| compound | symmetry | case | method | volume [Å³ per atom] | measured |
|---|---|---|---|---|---|
| K2ZrGe2O7 | C2/c | - | r²SCAN+rVV10 | 14.2 | volume = 14.42 Å³/atom (diffraction) |
| PtIr6Sb6Te4S6 | P1 | - | r²SCAN+rVV10 | 20.4 | - |
| K3AgMg4(AsO4)2(PO4)2·4H2O | P1 | - | hybrid DFT (HSE06) | 11.5 | - |
| hexagonal α-Al2S3 | - | NSP calculation | hybrid DFT (HSE06) | 22.1 | - |
| Ca2Ta2O7 | Fd-3m | - | HSEsol | 12.6 | volume = 12.67 Å³/atom (diffraction) |
| jadeite (NaAlSi2O6) | C2/c | - | DFT (r2SCAN) | 10.1 | volume = 10.04 Å³/atom (204 K, diffraction) |
| Cd2Al4S7 | Cmm2 | - | r²SCAN+rVV10 | 22.3 | - |
| Hf2TaO5N | Pca21 | - | hybrid DFT (HSE06) | 12.0 | - |